Calculated properties

[HSE06] NaLiCa2Cl6 [No. 146], 1 + 1 superlattice: formation energy = -2.28 eV per atom
[HSE06] CdHgC2N4 [No. 166], 2 + 2 superlattice: computed band gap = 2.36 eV
[r²SCAN+rVV10] HfNbSeSTe2 [No. 156], 2 + 2 superlattice: volume = 25.5 Å³ per atom
[EAM (force field)] Ti4Ag [No. 139]: shear modulus (Hill average) = 31.97 GPa, Young's modulus (Hill average) = 86.52 GPa, elastic constant C11 = 159.3 GPa, elastic constant C12 = 48.63 GPa, elastic constant C13 = 86.82 GPa, elastic constant C33 = 120.3 GPa
[r2SCAN] Sc2SnS [R-3m] (remark: doubtful: it includes the strain energy of another functional's geometry): formation energy = -1.35 eV per atom
[PET-MAD-S 1.6 (machine-learned potential)] LaYAs2Te2 [No. 11], 2 + 2 superlattice: formation energy = -1.42 eV per atom
[HSEsol] CrMoP2 [No. 164], 1 + 1 superlattice: transverse speed of sound in a polycrystal = 5.088 km/s, elastic Debye temperature = 716.5 K
[r2SCAN] Ti3Ag [No. 223]: computed band gap = 0.00 eV
[PBEsol+D3(BJ)] wurtzite cadmium sulfide [No. 186]: shear modulus (Hill average) = 16.12 GPa, Young's modulus (Hill average) = 44.78 GPa, elastic constant C11 = 89.88 GPa, elastic constant C12 = 59.33 GPa, elastic constant C13 = 51.67 GPa, elastic constant C33 = 99.96 GPa; vs experimental value: shear modulus = 15 GPa (hexagonal, polycrystal, 293 K), Young's modulus = 41 GPa (polycrystal, 298 K), C11 = 83.1 GPa (wurtzite), C12 = 52.1 GPa (hexagonal (6mm), single crystal), C13 = 51 GPa, C33 = 93.8 GPa (wurtzite, 300 K)
[WC] Zr3GaC [No. 63] (remark: doubtful: it includes the strain energy of another functional's geometry): formation energy = -0.76 eV per atom
[r2SCAN] GdZr2Pd2 [No. 139]: density of states within about 0.4 eV of the Fermi level = 0.780 states/eV per atom, spin polarisation near the Fermi level = 5.26 %, largest spin moment on one atom = 6.953 μB
[PBEsol] LaCeCu2Si2 [No. 164], 1 + 1 superlattice: formation energy = -0.58 eV per atom
[PBEsol+DMFT] Co2Pt [No. 62]: largest lasting moment of a d shell in the paramagnet = 0.988 μB, largest instantaneous moment of a d shell = 1.700 μB, mass enhancement of the quasiparticles = 2.419
[mBJ] Sr4AgAuO4F2 [No. 12]: hole mass (harmonic mean over directions) = 2.027 m_e
[PET-OMAD-S (machine-learned potential)] LiCuGeSe3 [No. 1], 1 + 1 superlattice: volume = 21.8 Å³ per atom
[PET-OMat-S (machine-learned potential)] TaNi3Ga2 [P4/mmm]: bulk modulus = 170 GPa
[PBEsol] AuIn2Sn2Sb [No. 13], 2 + 2 superlattice: formation energy = -0.05 eV per atom
[PET-OMat-S (machine-learned potential)] Ru2CuAl2 [No. 107]: elastic constant C44 = 108.9 GPa, Poisson's ratio (Hill average) = 0.309, longitudinal speed of sound in a polycrystal = 5.927 km/s, transverse speed of sound in a polycrystal = 3.117 km/s, elastic Debye temperature = 437.4 K
[PBEsol+DMFT] TaNbS4 [No. 164], 1 + 1 superlattice: largest lasting moment of a d shell in the paramagnet = 0.154 μB, largest instantaneous moment of a d shell = 1.677 μB, mass enhancement of the quasiparticles = 1.072
[RPA@PBEsol] RuWCo2 [No. 25], 1 + 1 superlattice (remark: doubtful: it includes the strain energy of another functional's geometry): formation energy = 0.07 eV per atom
[HSE06+D3] germanium disulfide [No. 14]: mean distance from S to its 2 nearest neighbours = 2.219 Å
[r2SCAN] Hf3Zr3PtPd [No. 146], 1 + 1 superlattice: volume = 20.0 Å³ per atom
[r2SCAN] SrSbO2Br [No. 11]: formation energy = -2.24 eV per atom
[r2SCAN] MoAs [P-6m2]: density of states within about 0.4 eV of the Fermi level = 0.447 states/eV per atom
[PBEsol] YCo3Ni2 [No. 191]: magnetic moment = 0.78 μB per atom
[r2SCAN] Ag4Si2TeSSe4 [No. 8], 1 + 1 superlattice: formation energy = -0.30 eV per atom
[r2SCAN] VMoMnGe [No. 216] (remark: not the ground state; doubtful): density of states within about 0.4 eV of the Fermi level = 0.483 states/eV per atom, spin polarisation near the Fermi level = -79.91 %, largest spin moment on one atom = 2.384 μB
[PET-OMat-S (machine-learned potential)] Rh10SnPb [No. 65], 1 + 1 superlattice: formation energy = -0.04 eV per atom
[r2SCAN] TiAuGeSi [No. 129] (remark: doubtful): refractive index at 589 nm = 3.513
[r2SCAN] ZrNiAuSi2 [No. 119]: formation energy = -0.55 eV per atom
[RPA@PBEsol] Ti2Co4IrPt [P4/mmm], 1 + 1 superlattice (remark: doubtful: it includes the strain energy of another functional's geometry): formation energy = -0.40 eV per atom
[EV93] Ti2Ni [No. 139]: density of states within about 0.4 eV of the Fermi level = 0.890 states/eV per atom